According to rev-vdW-DF2, Sn₂ReMoTe₈ (P3m1, No. 156) has a magnetic moment of 0.02 μB/atom. At the DFT-PBEsol level, TiSrO₃ (P4/mbm, No. 127) shows a volume of 11.9 Å³/atom. In experiments on TiSrO3 (Pm-3m), the volume is 11.85 Å³/atom (diffraction). At the DFT-PBE level, In₂Na₃Cl₅ (C2/m, No. 12) (lattice fixed to that of Na₃Ag₂Cl₅) (remark: doubtful) shows an electron effective mass of 0.66 m_e. According to MACE-MPA-0+D3(BJ) (machine-learned potential), Hf₂SSe₃ (P3m1, No. 156) (biaxially strained by -2% in the (0001) plane) has a lowest optical phonon at the zone centre (negative if imaginary) of 24.79 cm⁻¹. At the DFT-PBE level, CdAl2 (P-3m1) shows a density of states within about 0.2 eV of the Fermi level of 0.342 states/eV per atom and a mean Fermi velocity of 12.19 10⁵ m/s. At the DFT (LDA) level, AgIn (P4/mmm) (+1% biaxial strain in the (110) plane) shows a volume of 19.4 Å³/atom. According to WC, Cd₂SSe (R-3m, No. 166) (remark: doubtful) has a density of states within about 0.2 eV of the Fermi level of 0.132 states/eV per atom. According to GLLB-SC, SnSi₅C₆ (P3m1, No. 156) (biaxially strained by +1.2% in the (0001) plane) has a hole mass (harmonic mean over directions) of 0.675 m_e. At the PET-OMat-S (machine-learned potential) level, Ti₄Si₃Ge (P2/m, No. 10) shows a shear modulus (Hill average) of 53.78 GPa, a Young's modulus (Hill average) of 140.7 GPa, a Poisson's ratio (Hill average) of 0.308, a longitudinal speed of sound in a polycrystal of 6.365 km/s, a transverse speed of sound in a polycrystal of 3.353 km/s and an elastic Debye temperature of 451.4 K. According to RPBE, PbSnGe₂ (P-4m2, No. 115) (remark: doubtful) has a density of states within about 0.2 eV of the Fermi level of 0.131 states/eV per atom. According to PET-OMAD-S (machine-learned potential), LiHNb2O6 (R3) has a lowest optical phonon at the zone centre (negative if imaginary) of -1403 cm⁻¹. According to DFT-r2SCAN, B1 CdS (biaxially strained by +4.5% in the (001) plane) has a lowest optical phonon at the zone centre (negative if imaginary) of -39.45 cm⁻¹. According to DFT-PBE, Bi₃CrCa₂Sr (Cmce, No. 64) has a magnetic moment of 0.43 μB/atom. At the MACE-MPA-0 (machine-learned potential) level, α-cristobalite-like CO₂ shows a volume of 8.0 Å³/atom. Experiment gives CO2 (Pa-3) a volume of 14.82 Å³/atom (150 K, diffraction). At the DFT-PBE level, Sn₃Zn₂HgP₆ (P-4m2, No. 115) (biaxially strained by +2% in the (110) plane) shows an energy relative to the unstrained cell of 5.059 meV/atom and a mean in-plane stress, positive in tension of 1.711 GPa. At the DFT-PBE level, MoNI (P-6m2, No. 187) (pressure: 1.5 GPa) shows a density of states within about 0.2 eV of the Fermi level of 0.477 states/eV per atom.